Simulation summary

hexagonal indium(II) sulfide (P63/mmc) / DSH / computed smallest direct gap: 1.933 eV [measured: InS (Pnnm): smallest direct gap 2.44 eV (single crystal, 300 K, optical measurements)]
IrRuZnGa (F-43m) / LDA / formation energy: -0.22 eV per atom
trigonal TiSn2NbTe8 (P3m1) / BEEF-vdW / volume: 31.5 Å³ per atom
tetragonal LaCrCl2F4 (I4/mmm), ferromagnetic / PBE0 / computed band gap: 4.88 eV
tetragonal LaPtPdIn2 (P4/nmm), with the lattice vectors of LaPtPdAl2 / PBEsol / mean distance to the nearest neighbour: 2.650 Å / mean distance from the In site to its first shell of neighbours: 2.528 Å
β-plumbic oxide (P42/mnm), +0.5% biaxial strain parallel to (110) / MACE-MPA-0 (machine-learned potential) / energy relative to the unstrained cell: 0.668 meV/atom / mean in-plane stress, positive in tension: 1.422 GPa
triclinic C12H10Cl2HgN2O4 (P-1) / rVV10 / computed band gap: 2.04 eV
monoclinic Ag2HgSiSeTe3 (Cm), ordered Cm structure with 67% unlike-atom pairs / PBEsol / volume: 29.0 Å³ per atom
tetragonal LaCdGa2Al4 (P4/mmm) / MACE-MPA-0 (machine-learned potential) (remark: doubtful: it relaxed to a cell whose proportions differ from the given one's by over 8%; without LO-TO splitting) / highest zone-center phonon frequency: 269 cm⁻¹
tetragonal Ba2RuFeO6 (P4/mmm), ordered P4/mmm structure with 33% unlike-atom pairs / HSE06 / computed band gap: 0.00 eV
hexagonal niobium(IV) selenide (P63/mmc), -3% (0001) biaxial strain, out-of-plane dimension fixed / r2SCAN+D3(BJ) / mean distance to the nearest neighbour: 2.574 Å / shortest distance from Se to its first shell of neighbours: 2.572 Å / longest distance from Se to its first shell of neighbours: 2.576 Å
tetragonal Co4Al3Si (P4/mmm), external pressure of 2.5 GPa / PBEsol / change in volume: -1.202 %
tetragonal dimercury diiodide (I4/mmm), -1% biaxial strain parallel to (001) / MGGAC / computed band gap: 2.41 eV [measured: HgI (I4/mmm): band gap 2.37 eV (at 300 K, by optical absorption, on a single crystal)]
Pt3Au8 (C2/m) / LDA / density of states within about 0.4 eV of the Fermi level: 0.374 states/eV per atom
orthorhombic MgPd3 (Pmmn) / r2SCAN / density: 9.325 g/cm³ / mean distance to the nearest neighbour: 2.760 Å / lattice constant a: 4.540 Å / lattice constant b: 5.639 Å / lattice constant c: 4.780 Å / mean distance from the Pd site to its 12 nearest neighbours: 2.786 Å
tetragonal BaVMnP2 (I-4m2) / PBEsol (remark: doubtful) / lattice constant a: 3.771 Å / lattice constant c: 13.07 Å / density: 5.452 g/cm³ / mean distance to the nearest neighbour: 2.521 Å